{"formula": "Ba4O3", "sg": "P-43m", "xc": "DFT-LDA", "E_form [eV per atom]": -2.3}
{"formula": "monoclinic AlNbO4", "xc": "r2SCAN meta-GGA", "calculated band gap [eV]": 4.0}
{"formula": "TiCr2SiC4", "sg": "P3m1", "xc": "RPA@r²SCAN", "E_form [eV per atom]": 0.2}
{"formula": "Zr4AgCu", "sg": "I422", "xc": "r2SCAN meta-GGA", "E_form [eV per atom]": 0.0}
{"formula": "SiSn", "sg": "P63mc", "case": "at 4 GPa", "xc": "DFT (PBEsol)", "length of lattice vector a [Å]": 4.144, "c-axis length [Å]": 6.836, "density ρ [g cm⁻³]": 4.795, "mean NN distance [Å]": 2.543, "shortest Si–neighbor distance in the first coordination shell [Å]": 2.543, "distance from Si to its farthest first-shell neighbor [Å]": 2.555}
{"formula": "PtCu2", "sg": "Cmcm", "xc": "r²SCAN+rVV10", "V/N [Å^3/atom]": 13}
{"formula": "Ta2Co", "sg": "I4/mcm", "case": "+2% biaxial strain in the (110) plane, other dimensions held", "xc": "DFT (PBEsol)", "elastic strain energy [meV atom⁻¹]": 19.09, "average of the two in-plane principal stresses (tension taken as positive) [GPa]": 9.576}
{"formula": "ZnO", "sg": "I4/m", "lab value": "ZnO (wurtzite, P63mc): electronic permittivity 3.7 (298 K), refractive index 2.008 (one of two listed values)", "xc": "N12", "average electronic part of the relative permittivity": 3.601, "directionally averaged long-wavelength refractive index": 1.898}
{"formula": "ordered Cd0.375Hg0.25Zn0.375S", "sg": "P3m1", "case": "at 3 gigapascals", "xc": "HSE06 hybrid DFT", "calculated band gap [eV]": 1.7}
{"formula": "BaPbI", "sg": "R-3m", "case": "uniaxially strained by +2% along [11-20]", "xc": "r²SCAN+D3(BJ)", "remark": "without LO-TO splitting", "highest optical phonon frequency at Γ [cm-1]": 118}
{"formula": "Au3GeBi2", "sg": "I4/mmm", "xc": "r2SCAN meta-GGA", "remark": "without LO-TO splitting", "highest optical phonon frequency at Γ [cm-1]": 174}
{"formula": "HfO2", "sg": "P42/nmc", "lab value": "HfO2 (P21/c): volume 11.53 Å³/atom (diffraction)", "xc": "vdW-DF-cx", "V/N [Å^3/atom]": 11}
{"formula": "YTeI", "sg": "Pmmn", "xc": "r²SCAN+rVV10", "remark": "doubtful", "conduction-band effective mass [m_e]": 0.75}
{"formula": "MoVTe4", "sg": "P-6m2", "xc": "DFT (PBEsol)", "largest local spin magnetic moment μ_spin [Bohr magnetons]": 1.271}
{"formula": "alpha-TeO2", "sg": "P41212", "case": "-3% biaxial strain in the (110) plane", "lab value": "unstrained TeO2 (P41212): static permittivity 23.4 (single crystal, 298 K)", "xc": "DFT (PBEsol)", "static dielectric constant ε_0": 31}
{"formula": "ZnInAsSe", "sg": "R3m", "xc": "TM", "remark": "doubtful: the cell isn't fully relaxed", "V/N [Å^3/atom]": 25}
{"formula": "MnPt5", "sg": "Cmmm", "xc": "DFT (PBEsol)", "incompressibility [GPa]": 257}
{"formula": "ordered Rb0.5K2.5P", "sg": "P3m1", "case": "under biaxial strain of +1.5% in the (0001) plane, other dimensions fixed", "xc": "r2SCAN meta-GGA", "lowest zone-center optical phonon frequency (negative if imaginary) [cm-1]": 48.65}
{"formula": "ordered In2.5Ga0.5AsBi2", "sg": "C2", "xc": "HSE06 hybrid DFT", "V/N [Å^3/atom]": 34}
{"formula": "Ta2Mo5", "sg": "I4/mmm", "xc": "rev-vdW-DF2", "remark": "doubtful: it includes the strain energy of another functional's geometry", "E_form [eV per atom]": -0.1}
{"formula": "YCu4Zn2", "sg": "I4/mmm", "case": "biaxial ε_∥ = +0.75%, (001) plane", "xc": "r2SCAN meta-GGA", "length of lattice vector a [Å]": 6.440, "c-axis length [Å]": 4.924, "density ρ [g cm⁻³]": 7.707, "mean NN distance [Å]": 2.503, "shortest Y–neighbor distance in the first coordination shell [Å]": 2.827, "distance from Y to its farthest first-shell neighbor [Å]": 3.007}
{"formula": "Ba2PtZn", "sg": "Amm2", "case": "in the Sr2PtZn lattice", "xc": "HSE06 hybrid DFT", "average DOS within approximately ±0.2 eV of the Fermi level [states/eV per atom]": 0.631, "average Fermi velocity [10⁵ m/s]": 4.121}
{"formula": "ordered Sc0.25In0.5Ga0.25N", "sg": "C2/m", "case": "biaxial ε_∥ = +1.5%, (010) plane", "xc": "r2SCAN meta-GGA", "length of lattice vector a [Å]": 10.73, "lattice parameter b [Å]": 3.171, "c-axis length [Å]": 5.627, "density ρ [g cm⁻³]": 7.043, "mean NN distance [Å]": 2.220, "shortest Ga–neighbor distance in the first coordination shell [Å]": 2.170}
{"formula": "BaSnF6", "sg": "R-3m", "case": "+2% uniaxial strain along [11-20], other dimensions held", "xc": "PBEsol+D3", "elastic strain energy [meV atom⁻¹]": 1.592, "uniaxial stress σ (positive in tension) [GPa]": 1.556}
{"formula": "SrZrCu2", "sg": "P4/mmm", "xc": "r2SCAN meta-GGA", "average DOS within approximately ±0.2 eV of the Fermi level [states/eV per atom]": 0.827, "average Fermi velocity [10⁵ m/s]": 3.422, "orientationally averaged unscreened plasma frequency [eV]": 4.040, "basal-plane Drude plasma energy ħω_p [eV]": 4.621, "unscreened plasma frequency along c [eV]": 2.503, "⟨ρλ⟩ (orientational average) [10⁻¹⁶ Ω m²]": 13.52}
{"formula": "CeAu2Cd", "sg": "Fm-3m", "xc": "TASK", "total magnetic moment per atom [Bohr magnetons per atom]": 0.3}
{"formula": "SrMgAuSi2", "sg": "I-4m2", "xc": "HSE06 hybrid DFT", "E_form [eV per atom]": -0.5}
{"formula": "HfZr2Se6", "sg": "P-31m", "xc": "evGW0@PBEsol", "calculated band gap [eV]": 1.1}
{"formula": "Ti4ZnC2P", "sg": "P-6m2", "xc": "MACE-MPA-0 (machine-learned potential)", "V/N [Å^3/atom]": 13}
{"formula": "CoCu5", "sg": "P4/mmm", "case": "+2.25% strain along the [001] axis, no transverse cell relaxation", "xc": "r2SCAN meta-GGA", "mean NN distance [Å]": 2.489, "shortest Co–neighbor distance in the first coordination shell [Å]": 2.489, "distance from Co to its farthest first-shell neighbor [Å]": 2.579}
{"formula": "OsPdAs", "sg": "F-43m", "xc": "r²SCAN+SOC", "calculated band gap [eV]": 0.0}
{"formula": "Be3HgS2Se2", "sg": "Fmm2", "xc": "r2SCAN meta-GGA", "conduction-band effective mass [m_e]": 0.29}